DFT results

Bi$_2$VO$_5$ [I4mm, No. 107] by r2SCAN+rVV10 → theoretical band gap 1.06 eV
Th$_2$AuAl$_3$ [P6/mmm, No. 191] by r2SCAN meta-GGA → theoretical band gap 0.00 eV
CsTl2VS4 [I-42m] by DFT (PBE) → theoretical band gap 2.08 eV
Al$_2$B$_3$O$_6$N [R3m, No. 160] by HSE06 hybrid DFT → theoretical band gap 7.81 eV
Li$_3$LuO$_3$ [C2/c, No. 15] by HSEsol → theoretical band gap 6.42 eV
SmB3O6 [C2/c] by PBE0 (remark: 4f levels left out) → theoretical band gap 8.19 eV
Cs2Zn2BeSe4 [C222] by GW (G0W0 from r2SCAN) → theoretical band gap 3.74 eV
NbI3 [P63/mcm] by HSE06 hybrid DFT → theoretical band gap 1.21 eV
Ca$_2$IrSi$_2$ [C2/m, No. 12] by r2SCAN meta-GGA → theoretical band gap 0.00 eV
KTa$_2$Se$_6$ [C2/m, No. 12] by r2SCAN meta-GGA → theoretical band gap 0.00 eV
ordered Na$_{0.5}$Li$_{0.5}$YO$_2$ [Pmma, No. 51] by HSE06 hybrid DFT → theoretical band gap 5.93 eV
double perovskite Ba$_2$TmNbO$_6$ by HSE06 hybrid DFT (remark: 4f levels left out) → theoretical band gap 4.50 eV
CrVO4-type AlPO$_4$ by GW (G0W0 from r2SCAN) → theoretical band gap 8.99 eV; vs experimental value: AlPO4 (phase not stated): optical gap = 8.1 eV
Cs$_2$AgAsSe$_4$ [Fddd, No. 70] by HSE06 hybrid DFT → theoretical band gap 1.75 eV
LiAgIn2Te4 [P2221] by HSE06 hybrid DFT → theoretical band gap 1.57 eV
LuBeTaO$_5$ [C2/c, No. 15] by r2SCANh → theoretical band gap 5.07 eV
Li$_2$Hf$_3$O$_7$ [P$\bar{1}$, No. 2] by HSE06 hybrid DFT → theoretical band gap 5.91 eV
MnIr$_3$ [Pm$\bar{3}$m, No. 221] by r2SCAN meta-GGA → theoretical band gap 0.00 eV
alpha-TiNBr [Pmmn, No. 59] by HSE06 hybrid DFT → theoretical band gap 1.60 eV
CuMgScS$_3$ [R3m, No. 160] by HSE06 hybrid DFT → theoretical band gap 1.01 eV
Ruddlesden-Popper SrLa$_2$Al$_2$O$_7$ by r2SCANh → theoretical band gap 4.18 eV
TlSnCl2F [Imm2] by r2SCAN+rVV10 → theoretical band gap 3.44 eV
TiS$_2$I$_2$ [C2/m, No. 12] by HSE06 hybrid DFT → theoretical band gap 1.60 eV
CsDyS$_2$ [P6$_3$/mmc, No. 194] by HSE06 hybrid DFT (remark: 4f levels left out) → theoretical band gap 2.98 eV
BaZnS$_2$ [P3$_1$21, No. 152] by HSEsol → theoretical band gap 3.85 eV
TeO$_3$ [P6$_3$22, No. 182] by HSE06 hybrid DFT → theoretical band gap 1.88 eV; vs experimental value: TeO3 (R-3c): optical gap = 3.1 eV (at an unstated temperature, by diffuse reflectance)
Li$_{10}$Sm$_2$Zn$_3$ [I4/mmm, No. 139] by r2SCAN meta-GGA (remark: 4f levels left out) → theoretical band gap 0.00 eV
cubic perovskite RbMgF$_3$ [Pm$\bar{3}$m, No. 221] by an optimally tuned hybrid with spin-orbit coupling → theoretical band gap 13.07 eV
ordered MgSn$_{0.5}$Si$_{0.5}$P$_2$ [Pm, No. 6] by r2SCANh → theoretical band gap 1.29 eV
Li2PbGeS4 [I-42m] by an optimally tuned hybrid with spin-orbit coupling → theoretical band gap 2.44 eV; vs experimental value: band gap = 2.41 eV (tetragonal)
KAuSn [P6$_3$/mmc, No. 194] by r2SCAN meta-GGA → theoretical band gap 0.00 eV
Rb$_2$LiLuF$_6$ [P6$_3$mc, No. 186] by HSE06 hybrid DFT → theoretical band gap 8.59 eV